Calculated properties

[DFT-r2SCAN] InSi24As8 (space group P-3m1): volume = 23.1 Å^3/atom
[DFT-r2SCAN] W5Re2C7 (space group P-6m2, no. 187): shear modulus = 315 GPa, Young's modulus = 753 GPa
[r²SCAN+rVV10] (HCl)(PF5)7 (space group Amm2, no. 38): net magnetic moment μ = 0.00 μ_B/atom
[DFT-PBEsol] Hf3Sn (space group P6_3/mmc, no. 194), (20-21) facet: surface formation energy = 1.73 J m-2
[DFT-r2SCAN] Ba4Sr4Ca4H5F19 (space group C2, no. 5), (31-4) facet (remark: may be polar): surface formation energy = 0.64 J m-2
[DFT-r2SCAN] BaBeO2 (space group Cmcm, no. 63): density ρ = 3.93 g/cc, decomposition energy ΔEd (compound minus competing phases) = 62 meV per atom, cohesive energy Ec = 5.73 eV per atom
[DFT-HSE06] Li15CuAl16O32 (space group R-3m, no. 166): calculated energy gap = 4.98 eV
[DFT-r2SCAN] Lu2N (space group P6_3/mmc, no. 194): volume = 18.7 Å^3/atom
[r²SCAN+rVV10] KV3O8 (space group P21/m): calculated energy gap = 2.31 eV [lab value: band gap 1.91 eV (powder, diffuse reflectance)]
[r²SCAN+rVV10] Ni3CrO4(SO4)2 (space group P-1): incompressibility = 97 GPa
[the study of adsorption in BEEF-vdW (on RPBE's structures)] Ag3As (space group Pmmn, no. 59), (101) facet, slab: large: standard deviation of the sulfur adsorption energy over the BEEF-vdW ensemble = 0.17 eV
[r²SCAN+rVV10] GdHg11PSe4S7 (space group Pc, no. 7): heat of formation = -0.33 eV per atom